{"compound": "Sm2SiO5", "space_group": "#15", "method": "r2SCAN", "formation energy [eV per atom]": -3.59}
{"compound": "In3P2", "space_group": "#8", "system": "no spin", "method": "r2SCAN+rVV10", "formation energy [eV per atom]": -0.27}
{"compound": "FeB", "space_group": "Cmcm", "method": "PBEsol", "bulk modulus [GPa]": 305, "experiment": "FeB (Pnma): bulk modulus = 248 GPa (powder, X-ray diffraction in a diamond anvil cell to 24 GPa)"}
{"compound": "TaMo2C2", "space_group": "#63", "method": "r2SCAN", "volume [Å³ per atom]": 12.0}
{"compound": "Fe2TiO5", "space_group": "C2/m", "method": "r2SCAN+U", "density [g/cm³]": 3.96, "energy above competing phases [meV/atom]": 66, "experiment": "Fe2TiO5 (pseudobrookite, Cmcm): density = 4.39 g/cm³ (mineral specific gravity)"}
{"compound": "Zr3MnCuAs4", "space_group": "#186", "method": "r2SCAN", "largest atomic moment [μB]": 3.66, "magnetisation [T]": 0.00, "size of the spin polarisation at Fermi level [%]": 0.00, "lead of parallel spins over the best other order [meV per magnetic atom]": -37}
{"compound": "Zn2SeS", "space_group": "P-42c", "method": "HSE06", "calculated band gap [eV]": 2.85}
{"compound": "InNb3O6", "space_group": "#2", "method": "r2SCAN", "net magnetic moment [μB per atom]": 0.00}
{"compound": "LaMg3N3", "space_group": "#194", "method": "r2SCAN", "volume [Å³ per atom]": 14.3}
{"compound": "Ba2SnO3", "space_group": "Pnma", "method": "r2SCAN", "density [g/cm³]": 5.78, "cohesive energy [eV/atom]": 5.09}
{"compound": "MgCdO2", "space_group": "#166", "method": "r2SCAN", "net magnetic moment [μB per atom]": 0.00}
{"compound": "Ti4Mn4Al", "space_group": "#148", "system": "double counting: fixed, bands: r2scan, kelvin: 600", "method": "r2SCAN+DMFT at 600 K with a fixed double counting, paramagnetic", "paramagnet's gap by DMFT [eV]": 0.0, "paramagnet's largest lasting local moment along one axis by DMFT [μB]": 0.99, "largest instantaneous local moment along one axis by DMFT [μB]": 2.12}
{"compound": "CuSc2O3(TeO3)", "space_group": "#7", "method": "r2SCAN+rVV10", "largest atomic moment [μB]": 0.61, "magnetisation [T]": 0.00, "lead of parallel spins over the best other order [meV per magnetic atom]": -14}
{"compound": "eta-AuSn4", "space_group": "Ccce", "system": "no spin", "method": "r2SCAN", "formation energy [eV per atom]": 0.03, "experiment": "AuSn4 (η, Aea2): formation enthalpy = -38.7 kJ/mol (273 K)"}
{"compound": "K5Ti2F13", "space_group": "#8", "method": "HSE06", "calculated band gap [eV]": 4.90}
{"compound": "ZrNbMn4", "space_group": "F-43m", "system": "double counting: fixed, bands: r2scan, kelvin: 600", "method": "r2SCAN+DMFT at 600 K with a fixed double counting", "magnetic ions' share of the states at the poorer edge of the gap by DMFT, taken as 0 if there is no gap or a wide band sets it [%]": 0.00}
{"compound": "Ba3Sc2Ir2O12", "space_group": "#224", "method": "HSE06", "calculated band gap [eV]": 1.22}
{"compound": "CuIn3Si2", "space_group": "#2", "method": "r2SCAN", "formation energy [eV per atom]": 0.03}
{"compound": "IrSbP", "space_group": "#14", "method": "r2SCAN", "volume [Å³ per atom]": 18.7}
{"compound": "Rb8Sr6Lu6SnTe7O42", "space_group": "R-3", "method": "r2SCAN", "shear modulus [GPa]": 92, "Young's modulus [GPa]": 227}
{"compound": "LiCoMnO4", "space_group": "#74", "method": "r2SCAN+U", "largest atomic moment [μB]": 2.66, "magnetisation [T]": 0.00, "lead of parallel spins over the best other order [meV per magnetic atom]": -1.5}
{"compound": "ScSbS3", "space_group": "#62", "method": "r2SCAN+rVV10", "density [g/cm³]": 3.80, "energy above competing phases [meV/atom]": 1, "cohesive energy [eV/atom]": 4.51}
{"compound": "LaSnF5", "space_group": "#11", "system": "no spin", "method": "r2SCAN+rVV10", "formation energy [eV per atom]": -3.56}
{"compound": "Sr3Ti2TcO9", "space_group": "C2/m", "method": "r2SCAN+U", "volume [Å³ per atom]": 12.1}